[HSE06] manganous ferrite (MnFe2O4) (space group Cmcm, no. 63): calculated band gap = 2.0 eV [measured: MnFe2O4 (Fd-3m): band gap 1.5 eV (nanostructure, 6 nm, diffuse reflectance)]
[r2SCAN0] MgSiO3 (space group Pna21): calculated band gap = 8.1 eV [measured: MgSiO3 (enstatite, Pbca): band gap 8.8 eV (300 K, normal-incidence specular reflectance)]
[HSE06] elpasolite Cs2KAlF6 (space group Fm-3m, no. 225): calculated band gap = 9.0 eV
[r2SCAN+rVV10] Ra3IBr5 (space group Imm2, no. 44): calculated band gap = 4.4 eV
[HSE06] Li2NiCl6 (space group P-31m, no. 162): calculated band gap = 1.4 eV
[r2SCAN] Na3Sr2IrO6 (space group C2/m): calculated band gap = 0.5 eV
[HSE06] SrHI (space group P4/nmm): calculated band gap = 4.3 eV
[HSE06] Ag2SrSiSe4 (space group I-42m, no. 121): calculated band gap = 0.9 eV
[PBE] NbOsB (space group Pmma): calculated band gap = 0.0 eV
[HSE06] AgSrLuTe3 (space group Cmcm): calculated band gap = 1.4 eV
[HSE06] AgI4Br5 (space group C2, no. 5): calculated band gap = 1.8 eV
[HSE06] Ba2MgBiSb (space group Pmc21): calculated band gap = 1.0 eV
[HSE06] Al2SnTe4 (space group P4/nbm, no. 125): calculated band gap = 1.1 eV
[HSE06] sodium hexafluorohafnate(IV) (Na2HfF6) (space group P-62m, no. 189): calculated band gap = 9.8 eV
[DD-r2SCANH with spin-orbit coupling] TlGa2ClF6 (space group Cm, no. 8): calculated band gap = 6.5 eV
[HSE06] IrSeI (space group Pnma, no. 62): calculated band gap = 0.8 eV
[HSE06] chalcopyrite CdGeAs2 (space group I-42d): calculated band gap = 0.4 eV [measured: band gap 0.53 eV (0 K)]
[r2SCAN+U] vanadium(IV) oxyfluoride (VOF2) (space group I41, no. 80): calculated band gap = 1.8 eV
[HSE06] RbNaS3 (space group Cmc21, no. 36): calculated band gap = 2.4 eV
[HSE06] FeO3F2 (space group P63/mmc): calculated band gap = 1.1 eV
[HSE06] CdGe2P2 (space group P1, no. 1): calculated band gap = 1.2 eV
[HSE06] Ag2TiBr6 (space group P-31m, no. 162): calculated band gap = 1.7 eV
[r2SCAN+rVV10] Bi2Ge7Te10 (space group R-3m): calculated band gap = 0.4 eV
[r2SCAN] K2SnAs2S6 (space group P-3): calculated band gap = 1.3 eV [measured: band gap 1.89 eV (powder, diffuse reflectance)]
[r2SCAN+rVV10] BiAu3I6 (space group R3, no. 146): calculated band gap = 2.1 eV
[HSE06] BiCd2I7 (space group R-3): calculated band gap = 3.0 eV
[r2SCAN] Na2ZnTiO4 (space group P2/c, no. 13): calculated band gap = 3.3 eV
[r2SCAN+rVV10] Cr4As2O9 (space group P321, no. 150): calculated band gap = 2.5 eV
[HSEsol] MgGaAlS4 (space group P4122, no. 91): calculated band gap = 2.2 eV
[HSE06] EuMgPb (space group Pnma, no. 62): calculated band gap = 0.0 eV
[r2SCAN] GdPt2B (space group P6222, no. 180): calculated band gap = 0.0 eV
[HSE06] CsAuCl2 (space group I4/mcm, no. 140): calculated band gap = 4.3 eV